DFT results

1. BaAlSiF (space group P4/nmm, tetragonal), (101) slab, t_film = 11.5 Å: r²SCAN mean distance to the nearest neighbour 2.551 Å, distance between the film's outermost nuclei 10.57 Å, shortest distance between two atoms 2.438 Å
2. Pt2I3Br2Cl (space group P1, triclinic): r²SCAN (remark: doubtful) hole mass (harmonic mean over directions) 3.692 m_e
3. RuCoCu, slab cut parallel to the (10-10) plane, thickness ~9 Å, Pt replacing the outermost Cu atoms: HSE density of states within about 0.2 eV of the Fermi level 0.383 states/eV per atom, spin polarisation near the Fermi level -12.24 %, largest spin moment on one atom 2.288 μB
4. Ge3Si13 (space group Pmm2, orthorhombic): mBEEF theoretical widest gap near the Fermi level 0.874 eV, theoretical gap between filled and empty levels 0.874 eV
5. Ba4Mg3Cd (space group Im-3m, cubic): BEEF-vdW bulk modulus 17 GPa
6. ZnMoN2 (space group P63mc, hexagonal), Zn_Mo^×, cell size N_atoms = 32: r²SCAN mean outward shift of the defect site's first shell of neighbours 0.062 Å, largest shift of a host atom 0.150 Å
7. TaCuAl2 (space group P4/mmm, tetragonal): r²SCAN lattice constant a 3.940 Å, lattice constant c 3.780 Å
8. LaInOSe2 (space group P4/nmm, tetragonal): GGA-PBEsol energy of formation -1.84 eV per atom
9. LaOH (space group R-3m, rhombohedral), v_H^×, 24 atoms per supercell, pure elements as reference: MACE-MPA-0 (machine-learned potential) defect formation energy 1.24 eV
10. Ca6MgGa (space group C2/m, monoclinic), Zn_Ga, 1 in every 4 substituted: PBEsol+D3(BJ) density of states within about 0.4 eV of the Fermi level 0.918 states/eV per atom
11. In5P3As2 (space group C2), (100) surface, 9.4 Å film: HSE ionization potential 4.89 eV
12. Li3LaAt6 (space group C2, monoclinic), La_Li^× (site 2 of 3), cell size N_atoms = 30: optPBE-vdW net spin moment of the cell 2.002 μB, largest spin moment on one atom 0.440 μB
13. Hf3ZrFe4 (space group P4/mmm, tetragonal), (110) slab, t_film = 8.8 Å: r²SCAN net moment 0.45 μB per atom
14. Rb2HOCl (space group P21/m, monoclinic): HSE energy of formation -1.62 eV per atom
15. VMo4GeSi2 (space group C2/c), Zn substituting for Ge, 1 in 4: HSE density of states within about 0.4 eV of the Fermi level 0.431 states/eV per atom
16. Pu2Pt2In (space group P4/mbm, tetragonal), (100) slab, t_film = 11.3 Å: r²SCAN (remark: not the ground state) density of states within about 0.2 eV of the Fermi level 1.092 states/eV per atom, spin polarisation near the Fermi level 56.17 %, largest spin moment on one atom 5.382 μB
17. GaAl3P3As (space group Cm), neutral Cu interstitial, 32-atom cell: HSE theoretical widest gap near the Fermi level 1.945 eV, theoretical gap between filled and empty levels 0.000 eV
18. CrB (chromium monoboride) (space group Cmcm, orthorhombic): GGA-PBEsol volume 8.1 Å³ per atom [experimental value: volume = 8.55 Å³/atom (diffraction)]
19. Ag2In (space group I41/amd, tetragonal): HSE theoretical band gap 0.00 eV
20. HfTa2Nb2 (space group R-3m): r2SCAN+SOC density of states within about 0.2 eV of the Fermi level 1.300 states/eV per atom
21. K2BaTa3O9 (space group P-3m1, trigonal), W_Ta (site 2 of 2), 1 in every 6 substituted: r²SCAN substitution energy 2.99 eV
22. Ca2Pd6Sb3 (space group P31m, trigonal), In_Sb, 1 in every 9 substituted: rev-vdW-DF2 (remark: doubtful: it includes the strain energy of another functional's geometry) substitution energy 0.32 eV
23. MgAu8Ga2 (space group C2/m, monoclinic), (100) slab, t_film = 14.2 Å: HSE theoretical band gap 0.00 eV
24. Pt5Pd4 (space group Immm, orthorhombic): r²SCAN lattice constant a 2.778 Å, lattice constant b 8.348 Å, lattice constant c 11.75 Å, density 17.08 g/cm³, mean distance to the nearest neighbour 2.760 Å, shortest distance between two atoms 2.757 Å